First-principles data

With DFT (PBEsol), we obtain for Sr$_2$IrO$_4$ (space group I4/mmm, no. 139) a mean atomic volume of 13.6 Å^3/atom. Experiment gives Sr2IrO4 (I41/acd) a volume of 13.89 Å³/atom (diffraction). With vdW-DF-C09, we obtain for ordered WSe$_{1.5}$Te$_{0.5}$ (space group P$\bar{6}$m2, no. 187) (P3m1 order with 9% unlike pairs) (remark: doubtful: it includes the strain energy of another functional's geometry) a ΔH$_f$ of -0.35 eV per atom. Calculations on CsNiCl3 (space group P63/mmc) with HSEsol yield a calculated bandgap energy of 3.88 eV. In experiments on it, the optical gap is 3.51 eV (powder, diffuse reflectance). With DFT (PBEsol), we obtain for TaVO$_5$ (space group P2$_1$/m, no. 11) (+2.4% biaxial strain in the (001) plane, other dimensions held) (remark: doubtful) a strain energy of 13.13 meV per atom. Calculations on NbMoSe$_2$S$_2$ (space group P3m1, no. 156) (P3m1 order with 40% unlike pairs) with r²SCAN+D3(BJ)-ATM+SOC yield a calculated bandgap energy of 0.00 eV. With DFT (PBEsol), we obtain for rhombohedral LaCoO$_3$ a ΔH$_f$ of -2.31 eV per atom. When LaCoO3 (R-3c) is measured, the formation enthalpy is -1232 kJ/mol (powder, 298.15 K, acid solution calorimetry). Calculations on a sheet of TiSnS4 (+2% biaxial strain in its plane) with hybrid DFT (HSE06) yield a calculated bandgap energy of 0.92 eV. With DFT (PBE), we obtain for HfSi$_2$O$_6$ (space group C222, no. 21) (+2% uniaxial strain along [010]) a strain energy of 1.656 meV per atom and a stress along the uniaxial loading direction (positive for tension) of 1.580 GPa. With DFT (PBEsol), we obtain for AuPdIn (space group P6$_3$/mmc, no. 194) a mean atomic volume of 17.2 Å^3/atom. With rev-vdW-DF2, we obtain for Ge$_3$C$_2$ (space group Imm2, no. 44) a mean atomic volume of 14.1 Å^3/atom. Calculations on a two-dimensional (2D) nanosheet of SnMoS$_4$ with DFT (PBEsol) yield a calculated bandgap energy of 0.00 eV. Calculations on ZnSiO$_3$ (space group R32, no. 155) (+2.4% uniaxial strain along [0001]) with DFT (PBE) yield a mean atomic volume of 9.3 Å^3/atom. Experiment gives unstrained ZnSiO3 (C2/c) a volume of 11.05 Å³/atom (diffraction). With DFT (LDA), we obtain for Ga$_2$AlN$_3$ (space group P3m1, no. 156) (+3% uniaxial strain along [11-20]) (remark: without LO-TO splitting) a highest optical phonon frequency at Γ of 756 cm^-1. With r²SCAN+rVV10, we obtain for CoAg$_2$Al (space group R$\bar{3}$m, no. 166) a N(E) within ~0.2 eV of E$_F$ of 0.485 states/eV per atom, a Fermi velocity averaged over the Fermi surface of 4.958 10⁵ m/s, a spin polarization P close to the Fermi level of -43.84 % and a maximum local spin moment of 2.078 μ_B. Calculations on PbSi$_4$C$_7$ (space group P$\bar{6}$, no. 174) (at 1 GPa) with PBE+D3(BJ) yield a mean atomic volume of 13.1 Å^3/atom. Calculations on CaAlGe (space group P$\bar{6}$m2, no. 187) with DFT (PBEsol) yield a N(E) within ~0.2 eV of E$_F$ of 0.343 states/eV per atom and a Fermi velocity averaged over the Fermi surface of 6.812 10⁵ m/s.